Simulation summary

## La2Cu2O2TeSe (P4mm)
DFT-r2SCAN results
volume: 19.3 Å3/atom

## CsGdCdTe3 (Cmcm)
r²SCAN+rVV10 results
volume: 37.3 Å3/atom
experiment: volume = 37.29 Å³/atom (293 K, diffraction)

## corundum-type Co4Nb2O9
r²SCAN+U results
volume: 10.9 Å3/atom
experiment: volume = 10.96 Å³/atom (diffraction)

## Y3BiO6 (R-3)
DFT-r2SCAN results
volume: 15.6 Å3/atom

## TiSnO3 (P21/m)
r²SCAN+rVV10 results
volume: 14.0 Å3/atom

## ZnSeO3 (Pbca)
DFT-r2SCAN results
volume: 13.5 Å3/atom
experiment: volume = 13.40 Å³/atom (diffraction)

## RbNa2BO3 (Pmmn)
DFT-r2SCAN results
volume: 13.6 Å3/atom
experiment: volume = 13.81 Å³/atom (diffraction)

## K2CuTaSe4 (Fddd)
r²SCAN+rVV10 results
volume: 28.5 Å3/atom
experiment: volume = 28.92 Å³/atom (293 K, diffraction)